Simulation summary

ordered Rb0.75K0.25InAsH (R3m, No. 160) / r²SCAN (remark: doubtful) / hole mass (harmonic mean over directions) 0.191 m_e
NpSi2 (C2/c), +1.5% biaxial strain in the (001) plane / LDA / density of states within about 0.4 eV of the Fermi level 1.963 states/eV per atom
ordered Tl2Cd0.5Hg0.5Se2 (P2/m, No. 10) / PBEsol / lattice constant a 6.117 Å / lattice constant c 11.44 Å / density 8.347 g/cm³ / mean distance to the nearest neighbour 2.716 Å / β of the conventional cell 90.87 °
calcium cadmium sulfide CaCd2S3 (C2/m, No. 12), constrained to the CaMg2S3 lattice / r²SCAN / hole mass (harmonic mean over directions) 0.467 m_e / shear modulus (Hill average) 44.63 GPa / Young's modulus (Hill average) 117.6 GPa / Poisson's ratio (Hill average) 0.318 / longitudinal speed of sound in a polycrystal 5.697 km/s
Si2C3 (C2/m, No. 12) / r²SCAN / onset of strong absorption (10 per μm) 2.763 eV / reflectance at 589 nm 30.40 % / refractive index at 589 nm 3.456 / extinction coefficient at 589 nm 0.070 / refractive index at 193 nm 3.170 / extinction coefficient at 193 nm 2.018
Mo-Cu compound MoCu3 (Pmmn, No. 59) / mBEEF / density of states within about 0.2 eV of the Fermi level 0.777 states/eV per atom
silver vanadium iodide AgVI4 (C2, No. 5) / LDA (remark: doubtful) / mean electron mass 2.09 m_e
rubidium cobalt oxide RbCo3O6 (C2/m, No. 12), (010) biaxial strain, ε = +1% / PBEsol / lattice constant a 4.886 Å / lattice constant b 8.343 Å / lattice constant c 6.822 Å / density 4.403 g/cm³ / mean distance to the nearest neighbour 1.968 Å / shortest distance from O to its first shell of neighbours 1.867 Å
MnFe2Ni (P4/mmm), -0.8% biaxial strain in the (001) plane / r²SCAN (remark: doubtful) / energy relative to the unstrained cell 0.807 meV/atom / mean in-plane stress, positive in tension -1.245 GPa
rubidium potassium phosphide RbK2P (P4/mmm, No. 123), P4/mmm-type order, 33% pairs of dissimilar atoms / HSE06 / density of states within about 0.4 eV of the Fermi level 0.547 states/eV per atom
wurtzite-derived Mg2PN3, (100) biaxial strain, ε = +1.2% / HSE06 / calculated band gap 5.00 eV; vs measured: unstrained Mg2PN3 (Cmc21): optical gap = 5.0 eV (at an unstated temperature, by diffuse reflectance spectroscopy)
Sr2HfSbO6 (P2_1/c, No. 14) / PBEsol / volume 13.8 Å³/atom